Computed values

Calculations on AlP (P42/mnm) (+3% uniaxial strain along [001], other dimensions held) with HSEsol yield a calculated smallest direct gap of 2.149 eV. As measured, unstrained AlP (zincblende, F-43m) has a smallest direct gap of 3.62 eV (298 K).

With HSE06 hybrid DFT, we obtain for Zr2AuAg (Cmmm, orthorhombic) (remark: doubtful: it relaxed to a cell whose proportions differ from the given one's by over 8%) a density of states N(E) averaged over approximately EF ± 0.2 eV of 0.755 states/eV per atom, an average Fermi velocity of 6.224 10⁵ m/s, a VRH shear modulus G of 42.19 GPa, a Hill Young's modulus EH of 113.4 GPa, a VRH Poisson's ratio of 0.344 and a longitudinal sound velocity vl (polycrystalline) of 4.153 km s⁻¹.

With DFT (PBEsol), we obtain for IrRh2Te3S6 (C2/m, monoclinic) a transverse acoustic velocity vT in polycrystalline form of 1.366 km s⁻¹ and a θD from elastic constants of 168.2 K.

Calculations on RuO2 (P42/mnm) with PET-OMAD-S (machine-learned potential) yield a V/N of 10.3 Å^3/atom. In the lab, it shows a volume of 10.46 Å³/atom (diffraction).

Calculations on Sc3YAl2N6 (P-3m1, trigonal) with DFT (PBEsol) (remark: doubtful: the gap is so narrow that the bands may be crossed or inverted) yield a calculated smallest direct gap of 1.011 eV.

Calculations on Ti6Al2C (Fm-3m, cubic) with DFT (PBEsol) yield a wavenumber of the lowest-lying optical phonon at the Brillouin zone centre (negative if imaginary) of 113.6 cm^-1.

With r2SCAN+SOC, we obtain for ScNb2Mn3 (P4/mmm, tetragonal) (remark: doubtful: the cells may be in different spin or electronic states, so their differences needn't come from the stated change) a net magnetic moment μ of 0.56 μB per atom.

With r2SCAN meta-GGA, we obtain for ordered Mg0.25Hg0.75Se (P-43m, cubic) a ρ_calc of 6.798 g/cm^3, an average nearest-neighbor distance of 2.617 Å, a lattice parameter along the a axis of 6.128 Å, an average distance from Mg to its 4 nearest neighbors of 2.581 Å and an average distance from Hg to its 4 nearest neighbors of 2.679 Å.

With r2SCAN meta-GGA, we obtain for Ga2NAs (R3m) (at 12 GPa) (remark: doubtful) a polarization-averaged intraband plasma energy of 2.378 eV and a Drude plasma frequency for light polarized in the basal plane of 2.653 eV.

With DFT (PBEsol), we obtain for FeNi4Ge3 (P4/mmm, tetragonal) a V/N of 12.1 Å^3/atom.

With PET-OMat-S (machine-learned potential), we obtain for Ta2Ru2CN (Pm, monoclinic) a V/N of 12.5 Å^3/atom.

With HSE06+BSE, we obtain for K2YO6I (Fm-3m, cubic) (+1% biaxial strain in the (001) plane) a binding energy of the lowest Q = 0 exciton of 1.260 eV and an index of refraction n at a wavelength of 589 nm accounting for electron-hole attraction of 1.924.

With TM, we obtain for Hf2BSe (R3m) a density of states N(E) averaged over approximately EF ± 0.2 eV of 0.403 states/eV per atom and an average Fermi velocity of 4.416 10⁵ m/s.

With PET-OMat-S (machine-learned potential), we obtain for HfAuIn (F-43m, cubic) a V/N of 22.5 Å^3/atom.

Calculations on ordered Ga0.5In0.5S (R3m, rhombohedral) with DFT (PBEsol) yield a formation energy of -0.48 eV atom⁻¹.

Calculations on ordered Ga0.25In0.5Al0.25N (Cmmm, orthorhombic) with DFT (PBEsol) yield a wavenumber of the lowest-lying optical phonon at the Brillouin zone centre (negative if imaginary) of -153.0 cm^-1.

With r2SCAN+D3(BJ)-ATM, we obtain for Ag2ZnSiTe4 (I-42m, tetragonal) a formation energy of -0.18 eV atom⁻¹.

Calculations on Hf2Ge (I4/mcm, tetragonal) with r2SCAN meta-GGA yield a density of states N(E) averaged over approximately EF ± 0.2 eV of 0.367 states/eV per atom.

With HSE06 hybrid DFT, we obtain for Sr2AgP (R-3m) a CBM effective mass of 0.25 m_e.

With DD-RSH-CAM, we obtain for CaMnC2O6 (R-3) a calculated band gap of 8.55 eV.

With HSEsol, we obtain for MgZrZn (P4/nmm, tetragonal) a calculated band gap of 0.00 eV.

Calculations on Nb4Au3 (P6/mmm, hexagonal) with DFT (PBEsol) yield an elastic tensor component C44 of 79.13 GPa, a VRH Poisson's ratio of 0.336, a longitudinal sound velocity vl (polycrystalline) of 4.787 km s⁻¹, a transverse acoustic velocity vT in polycrystalline form of 2.382 km s⁻¹ and a θD from elastic constants of 306.9 K.

Calculations on MgZn5S2Te4 (P3m1, trigonal) with DFT (PBEsol) yield a wavenumber of the lowest-lying optical phonon at the Brillouin zone centre (negative if imaginary) of 22.87 cm^-1.

With HSE12s, we obtain for BaPdZn2Sn (Imm2) (at 2 GPa) a density of states N(E) averaged over approximately EF ± 0.2 eV of 0.285 states/eV per atom.

Calculations on SrBiS2Cl (C2/m) with EV93 yield a mean high-frequency relative permittivity of 4.914 and an isotropically averaged refractive index n(λ → ∞) of 2.217.

With r2SCAN meta-GGA, we obtain for AlHf4N4 (I4/m, tetragonal) a ρ_calc of 11.99 g/cm^3, an average nearest-neighbor distance of 2.159 Å, a lattice parameter along the a axis of 6.996 Å, a unit-cell parameter c of 4.509 Å and a ⟨dNN⟩ (Al site, 4-fold coordination) of 2.134 Å.

With r2SCAN+D3(BJ)-ATM, we obtain for Li2CdI4 (P-42m, tetragonal) (+2.4% biaxial strain in the (001) plane, other dimensions held) a wavenumber of the lowest-lying optical phonon at the Brillouin zone centre (negative if imaginary) of 40.20 cm^-1, a mean high-frequency relative permittivity of 3.418, an isotropically averaged refractive index n(λ → ∞) of 1.849 and a linear birefringence (e-ray index minus o-ray index) of 0.004.

With r2SCAN meta-GGA, we obtain for Mg2CdO3 (P-3m1) a wavenumber of the lowest-lying optical phonon at the Brillouin zone centre (negative if imaginary) of 131.2 cm^-1, a mean phonon thermal conductivity κph at a temperature of 300 K of 10.50 W/m-K, an in-plane (⊥ c) lattice thermal conductivity at 300 K of 11.66 W/m-K and an average lattice thermal conductivity of the isotopically pure crystal at 300 K of 10.85 W/m-K.

Calculations on ordered BeCdS0.5Te1.5 (Pmm2, orthorhombic) (on the lattice of Be2Hg2STe3) with DFT (PBEsol) yield a wavenumber of the lowest-lying optical phonon at the Brillouin zone centre (negative if imaginary) of 28.48 cm^-1.

Calculations on AgCuGa2Se4 (I-4, tetragonal) (at 4 GPa) with PBE0-1/3 yield a calculated band gap of 2.87 eV.

With DFT (PBEsol), we obtain for Pb2ZnSn3S6 (C2/m, monoclinic) a formation energy of -0.49 eV atom⁻¹.

Calculations on GaAl3N3As (Cm) (at 8 GPa) with SevenNet-0 (machine-learned potential) (remark: without LO-TO splitting) yield an ω_max(Γ) of 646 cm^-1.